[r²SCAN+rVV10] lutetium scandium antimonide (LuScSb2) (No. 166): volume = 26.5 Å³ per atom
[r²SCAN+rVV10] lanthanum indium telluride (La2In5Te2) (No. 139): volume = 29.8 Å³ per atom
[DFT (r2SCAN)] RaMg2As2 (P-3m1): volume = 28.2 Å³ per atom
[hybrid DFT (HSE06)] X2-Sc2SiO5 (C2/c): volume = 11.8 Å³ per atom
[vdW-DF-cx] GaGeSe (No. 166): volume = 24.2 Å³ per atom
[DFT (r2SCAN)] lead oxide (PbO2) (No. 61): volume = 13.3 Å³ per atom; vs measured: PbO2 (P42/mnm): volume 13.88 Å³/atom (diffraction)
[DFT (r2SCAN)] GaAlP2 (R3m): volume = 20.4 Å³ per atom
[r²SCAN+U] copper molybdenum oxide (CuMoO4) (No. 15): volume = 16.5 Å³ per atom; vs measured: CuMoO4 (P-1): volume 11.13 Å³/atom (diffraction)